Computed values

HSE06+D3 gives marcasite-type OsSb2 a computed lowest direct bandgap of 1.49 eV. DFT-r2SCAN predicts that monoclinic EuKSiS4 (P2_1) has a computed lowest direct bandgap of 0.07 eV. Measurements on it find a band gap of 1.72 eV. DD-RSH-CAM with spin-orbit coupling gives monoclinic Hg3Tl2Te4 (C2/c) (based on the r²SCAN-rVV10 crystal structure) a computed lowest direct bandgap of 1.17 eV. In the lab, Hg3Tl2Te4 (C2/c) shows an optical gap of 0.9 eV (at an unstated temperature). r2SCAN0 gives orthorhombic LaInO3 (Pnma) (on the r2SCAN structure) a computed lowest direct bandgap of 5.46 eV. mTASK predicts that RuSe2 (Pa-3) (on the r2SCAN structure) has a computed lowest direct bandgap of 0.99 eV. HSE06+D3 predicts that antiferroelectric KCN has a computed lowest direct bandgap of 7.12 eV. revTPSS predicts that trigonal Bi4GeTe7 (P-3m1) has a computed lowest direct bandgap of 0.63 eV. When it is measured, the band gap is 0.21 eV (powder, temperature dependence of resistivity in the intrinsic region). PBE0 gives orthorhombic ZnYCsSe3 (Cmcm) a computed lowest direct bandgap of 3.80 eV. Measurements on it find a band gap of 2.41 eV ((010) face, optical). G₀W₀@HSE06 predicts that wulfenite (MoPbO4) (geometry optimized with r2SCAN) has a computed lowest direct bandgap of 4.76 eV. DFT-HSE06 predicts that demicheleite-(I) (BiSI) (Pnma) (remark: it relaxed far from the starting structure) has a computed lowest direct bandgap of 2.68 eV. In experiments on it, the smallest direct gap is 1.63 eV (room-temperature photoluminescence peak). DD-RSH-CAM with spin-orbit coupling gives rhombohedral SbI3 (based on the r²SCAN-rVV10 crystal structure) a computed lowest direct bandgap of 2.61 eV. Measurements on SbI3 (R-3) find a band gap of 2.2 eV. G₀W₀@HSE06 gives hexagonal BiTeCl (P6_3mc) (based on the r²SCAN-rVV10 crystal structure) a computed lowest direct bandgap of 2.22 eV. In experiments on BiTeCl (P63mc), the band gap is 0.7 eV (polar hexagonal layered, optical spectroscopy).